Computed values

PBE run on TaMoNbWN4 (Pmm2) finished: volume = 11 A^3/atom
optB86b-vdW run on Cd2ZnTe3 (#44) finished: volume = 33 A^3/atom
PET-OMAD-S (machine-learned potential) run on ordered Cd0.5Mg0.5S (#160) finished: volume = 24 A^3/atom
PBEsol run on HgMnTe2 (#164) finished: volume = 26 A^3/atom
LDA run on quartz (silicon dioxide) (#154) finished: volume = 12 A^3/atom; vs observed: volume 12.55 Å³/atom (diffraction)
MACE-MPA-0 (machine-learned potential) run on GaAlNP (#25), -0.5% uniaxial strain along [100] finished: volume = 15 A^3/atom
PBEsol run on TiBiFe2O6 (#146) (remark: not the ground state) finished: volume = 11 A^3/atom
WC run on TaRu (#123) finished: volume = 16 A^3/atom; vs observed: volume 15.79 Å³/atom (diffraction)
SevenNet-l3i5 (machine-learned potential) run on Cs3LaBr6 (#225) finished: volume = 51 A^3/atom
optB88-vdW run on HfTiCr2N4 (#10) finished: volume = 10 A^3/atom
GFN1-xTB (tight binding) run on ordered Sn0.2Si0.8 (#160) finished: volume = 24 A^3/atom
r2SCAN run on Cu3Au-type HfRh3, at 4 GPa finished: volume = 15 A^3/atom; vs observed: HfRh3 (Pm-3m) at ambient pressure: volume 14.96 Å³/atom (diffraction)
MACE-MPA-0 (machine-learned potential) run on TiCoCuAl (P4mm) (remark: doubtful: it relaxed to a cell whose proportions differ from the given one's by over 8%) finished: volume = 13 A^3/atom
PET-OMat-S (machine-learned potential) run on Ge3Si3N8 (R-3m), +3.6% uniaxial strain along [1-100] finished: volume = 10 A^3/atom
PBE run on YLuIn2O6 (#121) finished: volume = 13 A^3/atom
r2SCAN run on Cd4SeS3 (P-43m) finished: volume = 26 A^3/atom